Computed values

We ran GLLB-SC on tetragonal PbCdSe$_{2}$ (No. 122) and found that its hole mass (harmonic mean over directions) is 1.132 m_e. We ran HSE06+D3 on monoclinic Al$_{2}$SeSCl$_{2}$ (No. 6) and found that its volume is 25.3 Å³ per atom. When Cu2ZnGeSe4 (I-42m) is measured, the volume is 21.73 Å³/atom (diffraction). When Cu2ZnGeSe4 (Pmn21) is calculated with r2SCAN, the volume is 21.8 Å³ per atom. When rhombohedral Rh$_{4}$Fe (No. 166) is calculated with PBEsol (remark: doubtful), the density of states within about 0.2 eV of the Fermi level is 1.286 states/eV per atom. When Re5FeCo4 (P4/mmm) is calculated with PBEsol (remark: doubtful), the density is 16.35 g/cm³, the mean distance to the nearest neighbour is 2.537 Å, the lattice constant a is 3.089 Å, the lattice constant c is 13.01 Å and the mean distance from the Re site to its first shell of neighbours is 2.633 Å. When orthorhombic Cr$_{2}$Ru$_{5}$Rh$_{5}$ (No. 47) is calculated with MS2, the density of states within about 0.4 eV of the Fermi level is 1.093 states/eV per atom. We ran PET-OMat-S (machine-learned potential) on tetragonal Hf$_{5}$MnRh$_{4}$ (No. 123) and found that its lowest optical phonon at the zone centre (negative if imaginary) is 34.81 cm⁻¹. When tetragonal PtNiSi (No. 129) is calculated with PBEsol, the lowest optical phonon at the zone centre (negative if imaginary) is 97.91 cm⁻¹.